| compound | space group | system | experiment | method | remark | result |
|---|---|---|---|---|---|---|
| ReB4 | P63/mmc | - | - | PBEsol, Reuss's bound, as under hydrostatic pressure | - | bulk modulus 314 GPa |
| rhombohedral BiFeO3 | - | - | BiFeO3 (perovskite): saturation moment per atom = 0.01 μB (in a saturating field, 5 K, weak ferromagnetism of canted antiferromagnet, epitaxial film, SQUID magnetometry) | r²SCANh | in its own antiferromagnetic order | magnetic moment 0.00 μ_B/atom |
| A15 AuZr3 | - | - | - | r²SCAN+rVV10 | - | formation enthalpy -0.38 eV/atom |
| L10 FePt | P4/mmm | - | ordered moment = 2.8 μB (for Fe, by neutron diffraction, on a bulk sample) | vdW-DF3-opt2 | - | local spin moment on Fe 2.92 Bohr magnetons; local spin moment on Pt 0.00 Bohr magnetons |
| demicheleite-(Br) (BiBrS) | - | - | BiBrS (Pnma): smallest direct gap = 2.03 eV (film, photothermal deflection spectroscopy) | HSEsol | - | calculated minimum direct energy gap 2.75 eV |
| chalcopyrite GeP2Zn | - | - | bulk modulus = 79 GPa (energy-dispersive x-ray diffraction in a diamond anvil cell) | BLYP | - | bulk modulus 62 GPa |
| CuLa3O2S3 | Pnma | - | a = 14.032, b = 3.934, c = 12.521 Å (diffraction, on the paper's own axes) | HSEsol | - | cell parameter a 13.905 Å; unit-cell parameter b 3.900 Å; cell parameter along the c axis 12.408 Å |
| B20 MnSi | - | single point on the r2SCAN geometry | ordered moment = 0.4 μB (cubic B20, for Mn, helimagnetic ordered state) | r²SCAN with its own U and V | with U alone | local spin moment on Mn 3.42 Bohr magnetons |
| MoF5 | C2/m | - | - | LAK | - | magnetic moment 0.00 μ_B/atom |
| zincblende AlP | - | based on the r²SCAN-rVV10 crystal structure | refractive index = 3.03 (near band-gap wavelength) | DFT-r2SCAN | of the electrons alone, at long wavelengths | n 2.71; optical birefringence 0.000 |
| half-Heusler MnPtSn | F-43m | - | a = 6.263 Å (diffraction) | B3LYP | - | cell parameter a 6.343 Å |
| 1T-Se2Ti | - | - | a = 3.53, c = 6 Å (CdI2 type) | HSEsol | - | cell parameter a 3.494 Å; cell parameter along the c axis 6.140 Å |
| K3S4Sb | Cmc21 | - | a = 10.731, b = 11.279, c = 7.709 Å (powder, 295 K, synchrotron X-ray diffraction, on the paper's own axes) | B3LYP | - | cell parameter a 11.054 Å; unit-cell parameter b 11.673 Å; cell parameter along the c axis 7.886 Å |
| XA-type CoFe2Si | - | - | - | PBE0 | - | local spin moment on Fe 3.08 Bohr magnetons; local spin moment on Co 1.67 Bohr magnetons |
| Cr3Si-type GeV3 | - | - | formation enthalpy = -141.2 kJ/mol (cubic, 298 K) | DFT-PBEsol | - | formation enthalpy -0.39 eV/atom |
| crednerite CuMnO2 | - | - | - | DFT-HSE06 | - | formation enthalpy -1.42 eV/atom |
| Tl3VS4 | I-43m | - | volume = 26.41 Å³/atom (diffraction) | r²SCAN+D4 | - | volume per atom 26.8 Å³/atom |
| cotunnite-type PbBr2 | Pnma | - | a = 8.068, b = 4.767, c = 9.466 Å (on the paper's own axes) | optB88-vdW | - | cell parameter a 8.058 Å; unit-cell parameter b 4.766 Å; cell parameter along the c axis 9.693 Å |
| AlC3Nb4 MAX phase | - | - | - | RPBE | - | volume per atom 13.2 Å³/atom |
| C2SiTi3 | P63/mmc | - | bulk modulus = 185.6 GPa (polycrystal, 298 K, resonant ultrasound spectroscopy) | BEEF-vdW | - | bulk modulus 186 GPa |
| scheelite-type BaMoO4 | - | - | - | DFT-PBEsol | of the electrons alone, at long wavelengths | n 1.91; optical birefringence 0.00482 |
| hP12-B2W | P63/mmc | - | - | HSE06+D3 | - | elastic stiffness constant C33 816 GPa; elastic stiffness constant C44 275 GPa; elastic stiffness constant C66 263 GPa |
| D03 Fe3Si | - | - | Debye temperature = 437 K (calorimetric) | DFT-PBEsol | - | speed of sound for longitudinal waves 6.90 km s⁻¹; speed of sound (shear) 3.81 km s⁻¹; Debye characteristic temperature 567 K |
| alpha-Fe2O3 | R-3c | - | band gap = 2.2 eV (α, pure) | r²SCAN+rVV10 | - | calculated band gap 1.50 eV |
| rocksalt CTh | - | - | a = 5.346 Å (fcc) | DFT-r2SCAN | - | cell parameter a 5.364 Å |
| rocksalt CaSe | Fm-3m | - | - | r²SCAN+D4 | - | elastic stiffness constant C33 120 GPa; elastic stiffness constant C44 29.9 GPa; elastic stiffness constant C66 29.9 GPa |
| chalcopyrite CuGaTe2 | I-42d | - | Young's modulus = 60.4 GPa (chalcopyrite, ultrasound) | r²SCAN+rVV10 | - | G_iso 28.3 GPa; aggregate Young's modulus 72.9 GPa; isotropic transverse contraction ratio 0.289; elastic stiffness constant C11 81.9 GPa; elastic stiffness constant C12 45.6 GPa; elastic stiffness constant C13 45.6 GPa |
| BiClO2Pb | Cmcm | - | a = 5.627, b = 12.425, c = 5.575 Å (diffraction, on the paper's own axes) | DFT-PBE | - | cell parameter a 5.716 Å; unit-cell parameter b 12.719 Å; cell parameter along the c axis 5.655 Å |
| C15 ZrZn2 | Fd-3m | - | a = 7.397 Å (diffraction) | rev-vdW-DF2 | - | cell parameter a 7.345 Å |
| dolomite C2CaMgO6 | R-3 | - | - | DFT-PBEsol | - | optical permittivity ε_opt 2.82 |
| α-MnMoO4 | - | - | - | LAK | - | local spin moment on Mn 4.13 Bohr magnetons |
| orthorhombic N2SiZn | Pna21 | - | - | BEEF-vdW | - | formation enthalpy -0.73 eV/atom |